GGA-PBEsol gives Hf3MoRu2 [P4/mmm] an isotropic shear modulus μ (Hill approximation) of 87.24 GPa, a Young's modulus (Voigt–Reuss–Hill average) of 228.3 GPa, a single-crystal elastic constant C11 of 326.0 GPa, a single-crystal elastic constant C12 of 147.8 GPa, a single-crystal elastic constant C13 of 123.6 GPa and a single-crystal elastic constant C33 of 344.8 GPa. r2SCAN+rVV10 predicts that CaPd2PAs [I4mm, tetragonal] has a formation energy from the elements of -0.86 eV atom⁻¹. HSE gives InTlS2 [I4/mcm, tetragonal] a theoretical VBM–CBM gap of 0.00 eV. As measured, InTlS2 (layered, C2/c) has a band gap of 2.28 eV (fundamental absorption edge). rev-vdW-DF2 predicts that AsOBr [P4/nmm] has a formation energy from the elements of -0.90 eV atom⁻¹. HSE gives Ta2NbCo6Cu3 [Immm, orthorhombic] a N(E) within ~0.4 eV of E_F of 0.218 states/eV per atom and a formation energy referenced to the Fm-3m phases of NbCo2Cu and TaCo2Cu of 0.388 meV atom⁻¹. revM11 predicts that wurtzite BeO [P63mc] (+2.4% uniaxial strain along [1-100]) has a theoretical VBM–CBM gap of 15.49 eV. As measured, unstrained BeO (P63mc) has a band gap of 10.6 eV. PET-OMat-S (machine-learned potential) predicts that NbNiPd [I4mm, tetragonal] has a K_0 of 188 GPa. GGA-PBEsol gives ordered Mg0.5Cd0.25Zn0.25O [P4mm, tetragonal] (-1.5% biaxial strain in the (001) plane) a theoretical direct gap E_g,dir of 1.884 eV. DD-r2SCANH gives CdHg2ZnS4 [Cm] a theoretical direct gap E_g,dir of 1.490 eV. r2SCAN+D3(BJ)-ATM gives LiSbS2 [Pnma] a formation energy from the elements of -0.86 eV atom⁻¹. GGA-PBEsol predicts that TiRuRh2 [P4/mmm] has a single-crystal elastic constant C13 of 199.0 GPa, a single-crystal elastic constant C33 of 401.8 GPa, a single-crystal elastic constant C44 of 183.7 GPa, an unscreened plasma energy averaged over polarisation directions of 6.661 eV, an ω_p (basal plane) of 6.495 eV and an intraband plasma energy for polarisation parallel to the c axis of 6.983 eV. GGA-PBEsol predicts that Sr3SSe2 [P-3m1, trigonal] (at 2 GPa) has a lowest optical phonon frequency at Γ (imaginary shown as negative) of 86.37 cm-1, a mean clamped-ion dielectric constant of 5.331, an orientationally averaged refractive index in the long-wavelength limit of 2.309 and a Δn (n_e − n_o) of -0.004. GGA-PBEsol gives GaTaO4 [C2/m] (remark: doubtful) a hole eff. mass (directional harmonic avg.) of 2.695 m0. WC gives FeAu5 [Cmmm] a N(E) within ~0.2 eV of E_F of 0.835 states/eV per atom, a near-E_F spin polarization of -65.28 % and a largest on-site spin moment of 3.177 μ_B. r2SCAN+rVV10 predicts that W3Ru [Fm-3m, cubic] has an average volume per atom of 15.4 Å^3/atom. GGA-PBEsol predicts that Sc2BaSnO6 [R3, rhombohedral] (on the lattice of Sc2PbSnO6) (remark: without LO-TO splitting) has a highest optical phonon frequency at Γ of 691 cm-1. r²SCAN predicts that Zr4Mo4Al3Ga [Amm2] (+1.2% biaxial strain in the (001) plane) has an average volume per atom of 18.4 Å^3/atom. GGA-PBEsol gives VW2 [I4/mmm, tetragonal] a bulk resistivity at room temperature of 3.9 micro-ohm cm. SevenNet-0 (machine-learned potential) predicts that CrGaV2O8 [C2/m] has an average volume per atom of 12.2 Å^3/atom. HSE gives Mg2Hg2RhNi [C2, monoclinic] a N(E) within ~0.4 eV of E_F of 0.302 states/eV per atom, a highest phonon frequency at q = 0 for the cell used in the calculation of 307.0 cm-1 and a formation energy referenced to the I422 phases of Mg4RhNi and Hg4RhNi of -68.12 meV atom⁻¹. rVV10+SOC predicts that VTi2S3Se3 [P3m1, trigonal] has a magnetic moment of 0.09 Bohr magnetons per atom. r²SCAN gives Mg3RhGa2 [Immm, orthorhombic] (-2% uniaxial strain along [100]) a lowest optical phonon frequency at Γ (imaginary shown as negative) of 77.03 cm-1. SevenNet-l3i5 (machine-learned potential) gives Ba3Hf3Sb5P [Cm] a K_0 of 47 GPa. LAK predicts that Ti2W4CN5 [P3m1, trigonal] has a N(E) within ~0.4 eV of E_F of 0.407 states/eV per atom. LC-ωPBE predicts that InAlWO6 [P-31c, trigonal] (remark: doubtful: the run may have ended in a false, metastable or unconverged electronic or spin state) has a theoretical direct gap E_g,dir of 10.06 eV. DFT-LDA gives BaNiBr6 [R-3m, rhombohedral] a N(E) within ~0.2 eV of E_F of 0.382 states/eV per atom. GGA-PBEsol predicts that Co3Zn [P-6m2, hexagonal] has a magnetic moment of 1.02 Bohr magnetons per atom. r²SCAN gives Cu4Zn2Si2Se5S3 [P1] (remark: without LO-TO splitting) a highest optical phonon frequency at Γ of 481 cm-1. HSE predicts that ordered CaCuAs0.5Sb0.5 [P-6m2, hexagonal] (remark: doubtful) has a theoretical VBM–CBM gap of 0.39 eV. GGA-PBEsol gives CaLu2Au3 [P4/mmm, tetragonal] a lowest optical phonon frequency at Γ (imaginary shown as negative) of 42.44 cm-1, a phonon contribution to the basal-plane electrical resistivity at 300 K of 14.69 micro-ohm cm, a phonon-limited resistivity along the c axis at 300 K of 24.95 micro-ohm cm, an e-ph coupling constant of 0.368 and an electron mean free path at 300 K of 7.610 nm. r²SCAN predicts that Cs2NaTaTe2Se2 [C2, monoclinic] has a mean clamped-ion dielectric constant of 4.256 and an orientationally averaged refractive index in the long-wavelength limit of 2.063. r2SCAN+D4 predicts that barium gallate [Fd-3m, cubic] has an effective mass of electrons of 0.30 m0.